YbNi4P2 (P42/mnm): theory against experiment

### Lattice constant a
| source | value | notes |
|---|---|---|
| lab | 7.056 Å | tetragonal ZrFe4Si2 type, 300 K, powder X-ray diffraction |
| lab | 7.052 Å | diffraction |
| lab | 7.059 Å | powder X-ray diffraction |
| r²SCAN | 7.042 Å | calculated |